Simulation summary

According to PBE+U, cadmium cobalt chromium oxide (CdCoCr₄O₈) (F4̄3m) has a heat of formation of -2.1 eV atom⁻¹.
At the DFT-PBE level, cobalt aluminum silicide (Co₅AlSi₂) (Pbam) shows a heat of formation of -0.4 eV atom⁻¹.
At the DFT (LDA) level, lithium tantalum oxide (LiTa₂O₅) (Pmmn) (remark: doubtful: it includes the strain energy of another functional's geometry) shows a heat of formation of -3.1 eV atom⁻¹.
According to PBE+D3, Si₂CO₆ (C2) (remark: doubtful: it includes the strain energy of another functional's geometry) has a heat of formation of -2.2 eV atom⁻¹.
According to PET-MAD-S 1.6 (machine-learned potential), hafnium titanium niobium nitride (HfTi₂Nb₂N₅) (R3m) has a heat of formation of -1.6 eV atom⁻¹.
At the DFT-PBEsol level, LuS2 (P4/nmm) shows a heat of formation of -1.7 eV atom⁻¹.
At the PET-OMat-S (machine-learned potential) level, the Ni-Pd compound Ni₃Pd (P3̄m1) shows a heat of formation of 0.1 eV atom⁻¹.
At the PBE+D3(BJ) level, HfPtS2Se2 (P3m1) shows a heat of formation of -1.0 eV atom⁻¹.
At the DFT-PBE level, Zr2NbN3 (C2/c) shows a heat of formation of -1.5 eV atom⁻¹.
According to DFT (LDA), strontium lutetium copper sulfide (SrLuCuS₃) (Cmcm) (remark: doubtful: it includes the strain energy of another functional's geometry) has a heat of formation of -1.8 eV atom⁻¹.
According to AM05, tin antimonide (Sn₃Sb₄) (P6₃/m) (remark: doubtful: it includes the strain energy of another functional's geometry) has a heat of formation of 0.2 eV atom⁻¹.
At the MACE-MPA-0 (machine-learned potential) level, LiSbO2 (R-3m) shows a heat of formation of -1.4 eV atom⁻¹.
At the SevenNet-l3i5+D3(BJ) (machine-learned potential) level, lithium magnesium tantalum oxide (Li₂MgTa₂O₇) (I4/mmm) shows a heat of formation of -2.6 eV atom⁻¹.
According to DFT-PBE, Ge13Si3 (Cm) (remark: doubtful: it includes the strain energy of another functional's geometry) has a heat of formation of 0.0 eV atom⁻¹.
According to WC, Pb8S6SeTe (R-3m) has a heat of formation of -0.6 eV atom⁻¹.
At the PET-OMAD-S (machine-learned potential) level, VZrCN (R3m) shows a heat of formation of -1.1 eV atom⁻¹.
At the DFT-PBE level, cubic SrTiO3 (Pm-3m) shows a heat of formation of -3.1 eV atom⁻¹. In experiments on it, the formation enthalpy is -1653 kJ/mol, or -3.427 eV/atom (perovskite, galvanic cell measurements).
According to DFT (LDA), NaCl (table salt) has a heat of formation of -2.0 eV atom⁻¹. Measurements on it find a formation enthalpy of -411 kJ/mol (298 K, thermochemical table).
According to DFT-PBE, NaLaTi2O6 (P4/mmm) has a heat of formation of -3.1 eV atom⁻¹.
According to PET-OMat-S (machine-learned potential), the Ni-Cu-Al compound NiCuAl (Imm2) has a heat of formation of -0.3 eV atom⁻¹.
At the DFT-PBEsol level, the Co-Pt-Ni compound CoPtNi₂ (Pmm2) shows a heat of formation of 0.0 eV atom⁻¹.
According to DFT-PBE, zincblende boron monophosphide (remark: doubtful: it includes the strain energy of another functional's geometry) has a heat of formation of -0.4 eV atom⁻¹. In the lab, it shows a formation enthalpy of -115 kJ/mol (give or take 0.024, from β-rhombohedral boron and white phosphorus, at 298 K, by fluorine combustion calorimetry).
At the PBEsol+D3(BJ) level, SnSiO₄ (P2₁) (remark: doubtful: it includes the strain energy of another functional's geometry) shows a heat of formation of -2.1 eV atom⁻¹.
According to WC, Zn₆SeSTe₄ (C222) (remark: doubtful: it includes the strain energy of another functional's geometry) has a heat of formation of -0.5 eV atom⁻¹.
According to DFT-PBEsol, PdNi₃SiGe₃ (Pm) has a heat of formation of -0.4 eV atom⁻¹.
According to PBE+U, PbFeCO4 (Cmce) has a heat of formation of -1.7 eV atom⁻¹.
At the DFT (r2SCAN) level, lead hafnium titanium oxide (Pb₂HfTiO₆) (Imm2) (remark: doubtful: it includes the strain energy of another functional's geometry) shows a heat of formation of -2.6 eV atom⁻¹.
At the PET-OMat-S (machine-learned potential) level, cobalt nickel silicide (CoNiSi₂) (Pmn2₁) shows a heat of formation of -0.5 eV atom⁻¹.
According to MACE-MPA-0 (machine-learned potential), cerium tin oxide (Ce₃SnO₈) (P4/mmm) has a heat of formation of -3.1 eV atom⁻¹.
According to MACE-MPA-0 (machine-learned potential), strontium hafnium zirconium oxide (Sr₂HfZrO₆) (P4/mbm) has a heat of formation of -3.5 eV atom⁻¹.
At the SevenNet-l3i5 (machine-learned potential) level, TiWPtAl (P4mm) shows a heat of formation of -0.6 eV atom⁻¹.
According to AM05, lanthanum niobium oxide (La₃NbO₇) (Cmcm) (remark: doubtful: it includes the strain energy of another functional's geometry) has a heat of formation of -3.3 eV atom⁻¹.